{"compound": "zinc-blende ZnSe(110) surface", "space_group": "No. 216", "system": "6.0 Å slab", "method": "GGA-PBE", "electron affinity [eV]": 3.8, "experimental value": "electron affinity = 4.12 eV ((110) face, photoemission ionisation energy minus band gap)"}
{"compound": "wurtzite indium arsenide(11-20) surface", "system": "8.7 Å slab", "method": "LDA", "remark": "doubtful: it includes the strain energy of another functional's geometry", "surface energy [J/m2]": 0.6, "experimental value": "InAs (F-43m): surface energy = 0.43 J/m² (single crystal, (110) face, indentation)"}